Simulation summary

Formula & Symmetry & Case & Method & Remark & Theoretical band gap [eV] & lab value \\
\hline
KTlI$_{2}$ & R3m & +1.5% [11-20] uniaxial strain & DD-RSH-CAM & - & 4.5 & - \\
CsCl-type CoSi & - & +0.5% [001] uniaxial strain & hybrid DFT (HSE06) & - & 0.0 & - \\
1T-HfS$_{2}$ & P-3m1 & [1-100]–[11-20] shear strain: +4.5% & LDA (VWN) & - & 0.8 & unstrained HfS2 (P-3m1): band gap 2.02 eV (300 K, transmittance and thermoreflectance) \\
TiAuGa & F-43m & with the lattice vectors of HfAuGa & hybrid DFT (HSE06) & - & 0.9 & - \\
AgInTe$_{2}$ & I-42m & (110) biaxial strain, ε$_{∥}$ = +1%, ε$_{⊥}$ = 0 & DFT (r2SCAN) & - & 1.3 & unstrained AgInTe2 (I-42d): band gap 0.96 eV \\
Zr$_{3}$Ru$_{2}$NiGa$_{3}$ & P-62m & - & PBEsol+DMFT & - & 0.0 & - \\
Ti$_{2}$CoAl$_{3}$ & R-3m & at p = 2 GPa & MS-PBEl & - & 0.0 & - \\
BaMgZnGa$_{2}$ & I-4m2 & +1% [110] uniaxial strain & hybrid DFT (HSE06) & - & 0.0 & - \\
L12 TiPd3 & Pm-3m & +0.75% biaxial strain in the (111) plane & hybrid DFT (HSE06) & - & 0.0 & - \\
Ag$_{2}$Al$_{2}$Se$_{3}$Te & C2 & under biaxial strain of -1% in the (001) plane & SCAN & - & 1.6 & - \\
Sn$_{2}$NbTe$_{2}$ & I4/mmm & - & vdW-DF2 & - & 0.0 & - \\
LuNbO$_{4}$ & Pban & - & TPSS & - & 3.7 & - \\
ordered GeSe$_{0.25}$Te$_{0.75}$ & P4/mmm & - & N12-SX & - & 0.4 & - \\
YNiLiSi2 & I-4m2 & - & LAK & - & 0.0 & - \\
Pb$_{4}$GeTe$_{5}$ & I4/mmm & with the lattice vectors of Pb$_{4}$SnTe$_{5}$ & r²SCAN+rVV10 & - & 1.0 & - \\
Cu$_{3}$Ni$_{3}$Sn$_{2}$ & Fmmm & - & DFT (r2SCAN) & - & 0.0 & - \\
TiRuRhMg & F-43m & on the lattice of TiRuRhIn & hybrid DFT (HSE06) & - & 0.0 & - \\
C$_{2}$HgN$_{2}$Se$_{2}$ & P2$_{1}$/c & - & HSE06+D3 & - & 3.3 & - \\
HfIn2Tl & I-4m2 & - & hybrid DFT (HSE06) & - & 0.0 & - \\
SrB2PtO6 & R-3 & +1% biaxial strain in the (11-20) plane & r²SCAN+SOC & - & 2.6 & - \\
W$_{2}$GeC & P6$_{3}$/mmc & - & hybrid DFT (HSE06) & - & 0.0 & - \\
CaSnO$_{3}$ & R-3 & -3% [11-20] uniaxial strain & CAM-B3LYP & doubtful: the step to a band edge, which was taken from another method's bands, may not hold here & 8.0 & unstrained CaSnO3 (R-3): band gap 4.4 eV (powder, optical absorption) \\
cubic Nb$_{3}$Sn & - & +2% [111] uniaxial strain & hybrid DFT (HSE06) & - & 0.0 & unstrained Nb3Sn (A15, Pm-3n): band gap 0 eV (a metal, no gap) \\
RuSn$_{2}$ & I4/mcm & - & mBEEF & - & 0.0 & - \\
NaAgCdGeSe$_{4}$ & I-4 & +0.5% [100] uniaxial strain & hybrid DFT (HSE06) & - & 1.8 & - \\
HfPtS$_{4}$ & P-3m1 & - & MN12-SX & - & 1.5 & - \\
Ti3S2Se4 & P-3m1 & on the lattice of Ge3S2Se4 & HSE12s & - & 0.0 & - \\
Sr2BaBN3 & P4/mmm & - & WC & - & 0.0 & - \\
Sn2HgZn3Te6 & P3m1 & - & PBEsol0 & - & 1.0 & - \\
LaScTa2O8 & C2 & - & hybrid DFT (HSE06) & - & 5.3 & - \\
Y$_{2}$AlSi$_{2}$ & Immm & - & hybrid DFT (HSE06) & - & 0.0 & - \\
MgAg$_{2}$GeS$_{4}$ & I-4 & with the lattice vectors of MgAg$_{2}$SnS$_{4}$ & DD-RSH-CAM & - & 2.7 & - \\